Computed values

compound	symmetry	system	functional	computed energy gap [eV]	experiment
Rb$_{2}$AgVS$_{4}$	Fddd	on the r2SCAN+rVV10 structure	HSE	2.36	-
PbCl2-type ThS$_{2}$	-	-	r2SCAN+rVV10	1.31	-
antifluorite Na$_{2}$O	-	-	PBE0	4.18	-
tetragonal GeO$_{2}$	-	-	GGA-PBEsol	1.57	band gap = 4.68 eV (rutile, 10 K, optical absorption)